Calculated properties

1. Ge5SnSiC5 in Pm, +1% uniaxial strain along [010], other dimensions held: PBEsol electronic DOS in a window of about ±0.4 eV centered on the Fermi energy 0.137 states/eV per atom, E(ε) − E(0) 1.061 meV atom⁻¹, uniaxial stress (tension positive) 2.585 GPa
2. tetragonal Ba<sub>2</sub>NbTiO<sub>6</sub> in P4/mmm, tetragonal: MACE-MPA-0 (machine-learned potential) (remark: without LO-TO splitting) highest optical phonon frequency at Γ 464 cm⁻¹
3. baddeleyite-type TiO<sub>2</sub> in P2<sub>1</sub>/c, monoclinic, under biaxial strain of -1.5% in the (010) plane: r2SCAN computed E<sub>g</sub>^dir 2.652 eV; vs measured: unstrained TiO2 (anatase, I41/amd): smallest direct gap = 3.5 eV
4. hexagonal Ba<sub>5</sub>As<sub>3</sub>H in P6<sub>3</sub>/mcm, hexagonal, in the unit cell of Sr<sub>5</sub>As<sub>3</sub>H: PBEsol hole effective mass (harmonic mean over directions) 0.152 m_0
5. Sn2SbS2Cl3 in Cmc21: rev-vdW-DF2 hole effective mass (harmonic mean over directions) 1.918 m_0
6. rhombohedral Fe<sub>3</sub>Co<sub>3</sub>Si<sub>2</sub> in R3m, rhombohedral: PBEsol maximum spin magnetic moment on a single atom 2.689 Bohr magnetons
7. IrRh2Co9 in P-62m: LDA (remark: doubtful: the average over energy may be far from the value at the Fermi level itself, and can even change the other way) electronic DOS in a window of about ±0.4 eV centered on the Fermi energy 1.264 states/eV per atom
8. trigonal CsRbHfF<sub>6</sub> in P3m1, trigonal: r2SCAN computed energy band gap 7.9 eV
9. monoclinic NaOH, +3% [010] uniaxial strain: PET-OMAD-S (machine-learned potential) (remark: without LO-TO splitting) highest optical phonon frequency at Γ 3661 cm⁻¹
10. tetragonal Ta<sub>2</sub>Nb<sub>2</sub>CuAgAl<sub>10</sub> in I4/mmm, tetragonal, under biaxial strain of +3% in the (001) plane: PW91 (remark: doubtful: the average over energy may be far from the value at the Fermi level itself, and can even change the other way) electronic DOS in a window of about ±0.4 eV centered on the Fermi energy 0.625 states/eV per atom
11. rhombohedral Mg<sub>2</sub>SnGeO<sub>6</sub> in R3, rhombohedral: PBE lowest optical-branch frequency at the BZ center (negative for an imaginary mode) 197.0 cm⁻¹, mean electronic dielectric constant ε<sub>∞</sub> 3.966, direction-averaged n(0) 1.991, birefringence n<sub>∥</sub> − n<sub>⊥</sub> relative to the optic axis 0.033
12. hexagonal ordered In<sub>0.5</sub>Ga<sub>0.5</sub>S in P-6m2, hexagonal: PBE+D3(BJ) effective mass of electrons 0.16 m_0
13. WTe<sub>2</sub>, two-dimensional structure: rev-vdW-DF2 EA 3.7 eV
14. monoclinic InGaO<sub>3</sub> in C2/m, monoclinic: PBEsol (remark: doubtful) hole effective mass (harmonic mean over directions) 0.627 m_0
15. trigonal ordered Zr<sub>0.5</sub>Ti<sub>0.5</sub>S<sub>2</sub> in P-3m1, trigonal, +2.4% biaxial (0001) strain at constant perpendicular cell length: PBE+D3(BJ) computed E<sub>g</sub>^dir 0.230 eV
16. orthorhombic CdHgZnTe<sub>3</sub> in Imm2, orthorhombic: AM05 effective mass of electrons 0.04 m_0
17. Ge4Si3C in Cm, -3.6% biaxial strain in the (001) plane: PET-MAD-S 1.6 (machine-learned potential) E(ε) − E(0) 28.54 meV atom⁻¹, mean biaxial stress (tension positive) -7.093 GPa
18. Pt4GeSi3 in Pm: PBE (remark: doubtful: it includes the strain energy of another functional's geometry) heat of formation -0.6 eV per atom
19. orthorhombic ordered InTe<sub>0.5</sub>S<sub>0.5</sub> in Ama2, orthorhombic, P = 6 GPa: r2SCAN computed energy band gap 0.0 eV
20. MnFeCoNi in P2/m, -2.25% biaxial strain in the (001) plane: LDA electronic DOS in a window of about ±0.2 eV centered on the Fermi energy 1.459 states/eV per atom, average Fermi velocity 2.270 10⁵ m/s, spin polarisation of the electronic states near the Fermi level 10.56 %, maximum spin magnetic moment on a single atom 2.134 Bohr magnetons
21. cubic Rb<sub>2</sub>VNbO<sub>6</sub> in Fm-3m, cubic: rSCAN heat of formation -2.4 eV per atom
22. tetragonal Sr<sub>2</sub>NbTiO<sub>6</sub> in P4/mmm, tetragonal: PBE electronic DOS in a window of about ±0.2 eV centered on the Fermi energy 0.192 states/eV per atom
23. trigonal ordered Ge<sub>0.5</sub>Si<sub>0.5</sub>O<sub>2</sub> in P321, trigonal: PBE average volume per atom 17 A^3/atom
24. orthorhombic TiVGe<sub>4</sub> in F222, orthorhombic: PET-MAD-S 1.6 (machine-learned potential) (remark: without LO-TO splitting) highest optical phonon frequency at Γ 330 cm⁻¹
25. 1T-HfS<sub>2</sub>, under biaxial strain of +1% in the (0001) plane: PBE+D3(BJ) perpendicular strain ε<sub>⊥</sub> along the (0001) normal -0.387 %
26. trigonal ordered CdS<sub>0.25</sub>Se<sub>0.75</sub> in P3m1, trigonal: AM05 average volume per atom 28 A^3/atom
27. rhombohedral PbHgSe<sub>2</sub> in R-3m, rhombohedral, P = 6 GPa: PBE average volume per atom 25 A^3/atom
28. w-BN in P63mc, -2% biaxial strain in the (10-10) plane: non-SCC DFTB (tight binding) (remark: without LO-TO splitting) highest optical phonon frequency at Γ 1010 cm⁻¹; vs measured: unstrained BN (hexagonal, AA' stacking, P63/mmc): highest zone-centre phonon = 1366 cm⁻¹ (Raman spectroscopy)
29. orthorhombic Li<sub>2</sub>In in Cmcm, orthorhombic: PBE average volume per atom 19 A^3/atom
30. InAlAsSb in Pmm2: PBEsol computed energy band gap 0.2 eV
31. CoPtGeSi in Pm: r2SCAN (remark: doubtful: it includes the strain energy of another functional's geometry) heat of formation -0.4 eV per atom
32. monoclinic Ge<sub>7</sub>C in C2/m, monoclinic, under biaxial strain of +0.75% in the (001) plane: GFN1-xTB (tight binding) computed energy band gap 0.0 eV